Calculated properties

| Formula | Space group | Case | Functional | Result | observed |
|---|---|---|---|---|---|
| HfTiS2Se2 | P3m1 | As substituting for S (site 2 of 4), 1 in 12 | r2SCAN+D3(BJ) | substitution energy 2.84 eV | - |
| monoclinic intermetallic V6Mo | C2/m | (100) face, 13.3-Å-thick slab | HSE | work function 4.04 eV | - |
| beta-InSe | - | - | rev-vdW-DF2 | lattice constant a 4.049 Å; lattice constant c 17.01 Å | a = 4, c = 16.62 Å (powder, X-ray diffraction) |
| CdSiAs2 | P-4m2 | - | HSE | density of states within about 0.4 eV of the Fermi level 0.051 states/eV per atom | - |
| monoclinic intermetallic In2Al | C2/c | Ge incorporated on the Al sublattice (Ge_Al), 1/8 substitution | TASK | density of states within about 0.4 eV of the Fermi level 0.382 states/eV per atom | - |
| rhombohedral CsRbScAgF6 | R3 | - | GGA-PBEsol | formation energy -2.94 eV per atom | - |
| monoclinic scandium tungsten nitride ScWN3 | P2_1/m | (001) face, 7.5-Å-thick slab | r²SCAN | electron affinity 3.30 eV | - |
| orthorhombic intermetallic Ti2TaNb3Mo10 | Pmmm | - | GGA-PBEsol | density of states within about 0.4 eV of the Fermi level 0.781 states/eV per atom; energy of mixing from TiTa2Mo5 and TiNb2Mo5 in the I4/mmm structure -0.339 meV/atom | - |